How well do first-principles methods describe C10H12N2NiO6S2 (P-1)?

### Volume
| source | value | notes |
|---|---|---|
| experiment | 10.11 Å³/atom | 296 K, diffraction |
| r²SCAN+rVV10 | 9.37 Å³/atom | calculated |